Calculated properties

AlIn2N4Y (space group Pm, monoclinic) / PET-OMAD-S (machine-learned potential) / G_H: 49.44 GPa / VRH Young's modulus: 132.4 GPa / Poisson's ratio from the Hill-averaged bulk and shear moduli: 0.339 / v_L (polycrystal): 5.957 km s⁻¹ / transverse elastic wave velocity in the polycrystal: 2.940 km s⁻¹ / Debye temperature derived from elastic moduli: 402.3 K
trigonal cesium antimony chloride (space group P321, trigonal) / HSE06@PBE / computed band gap: 2.88 eV; vs measured: band gap = 2.96 eV (powder, diffuse reflectance)
iron monoboride (space group Pnma, orthorhombic), under biaxial strain of -1.5% in the (001) plane / GGA-PBE / magnetic moment per atom: 0.58 μ_B/atom; vs measured: unstrained FeB (FeB type, Pnma): saturation moment per atom = 0.56 μB (bulk magnetic measurements)
Hg2O5SnSr (space group P3m1, trigonal) / SevenNet-l3i5 (machine-learned potential) (remark: doubtful: it includes the strain energy of another functional's geometry) / formation enthalpy: -0.91 eV/atom
iron (space group Fm-3m, cubic), under biaxial strain of +4.5% in the (110) plane / MEAM (force field) / strain energy per atom: 24.26 meV per atom / average in-plane stress (σ_xx + σ_yy)/2 (tensile > 0): 8.175 GPa
InNa3 (space group Fm-3m, cubic), lattice parameters set to Na3Hg values / GGA-PBEsol / avg. NN distance r_NN: 3.285 Å / mean In-site bond distance (CN = 8): 3.285 Å
NbMoN2 (space group P3m1), at 8 GPa / GGA-PBEsol / volume per atom: 11.9 Å^3/atom
AsNi6P3Sc (space group P-6m2, hexagonal), uniaxial strain ∥ [0001]: +2.4% / PET-OMAD-S (machine-learned potential) / volume per atom: 12.2 Å^3/atom